First-principles data

formula, symmetry, system, measured, method, remark, result
Ga3SbTe2, P-3m1, -, -, PBEsol, without LO-TO splitting, highest zone-center phonon frequency 151 cm-1
hcp Al, -, -0.8% uniaxial strain along [0001], unstrained Al (Fm-3m): volume = 16.60 Å³/atom (diffraction), r2SCAN, -, volume 16 Å³/atom
ZnCdGa4O8, C2/m, -, -, MACE-MPA-0 (machine-learned potential), -, transverse speed of sound in a polycrystal 3.300 km/s; elastic Debye temperature 490.5 K
CaLa₂Ru, "R3̄m, rhombohedral", -, -, PET-OMat-S (machine-learned potential), -, formation energy -0.1 eV/atom
Ba₂H₆Zn, "P3̄m1, trigonal", +2.4% biaxial strain in the (0001) plane, -, r2SCAN+D4, -, volume 14 Å³/atom
F₆TlV, "R3̄m, rhombohedral", -, -, HSE06, -, volume 17 Å³/atom
AlC₂Hf₄Se, "P6̄m2, hexagonal", -, -, PET-OMAD-S (machine-learned potential), -, elastic constant C44 113.0 GPa; Poisson's ratio (Hill average) 0.214; longitudinal speed of sound in a polycrystal 5.005 km/s; transverse speed of sound in a polycrystal 3.021 km/s; elastic Debye temperature 395.5 K
C₂Ga₂Mo₃Ti, "P3m1, trigonal", -, -, r2SCAN, -, density of states within about 0.2 eV of the Fermi level 0.421 states/eV per atom
K2Li2HfTe4, C222, -, -, r2SCAN+D3(BJ)-ATM, -, formation energy -1.2 eV/atom
B₂HgN₈Si₈, "P3̄m1, trigonal", -, -, HISS, -, theoretical band gap 0.0 eV
CaLuLiS3, C2/m, -, -, r2SCAN, -, density 4.299 g/cm³; mean distance to the nearest neighbour 2.614 Å; lattice constant a 16.51 Å; lattice constant b 3.816 Å; lattice constant c 8.049 Å; β of the conventional cell 104.3 °
Al₃La₃Si₂Zn, "P6̄2m, hexagonal", -, -, PBEsol, -, formation energy -0.6 eV/atom
COS, "R3m, rhombohedral", at 4.5 GPa, -, rVV10, -, volume 16 Å³/atom
Au₂HgSe₃SnTe, "Cm, monoclinic", -, -, HSE06, doubtful, theoretical band gap 0.2 eV
InN₄ScY₂, "Cmmm, orthorhombic", "-3% uniaxial strain along [010], other dimensions held", -, HSE06, -, theoretical band gap 1.8 eV
GaInN₂, "R3m, rhombohedral", "+2% biaxial strain in the (0001) plane, other dimensions held", "In0.5Ga0.5N (alloy, wurtzite, P63mc): band gap = 1.75 eV (film, 295 K, optical absorption)", r2SCAN0, -, theoretical band gap 2.0 eV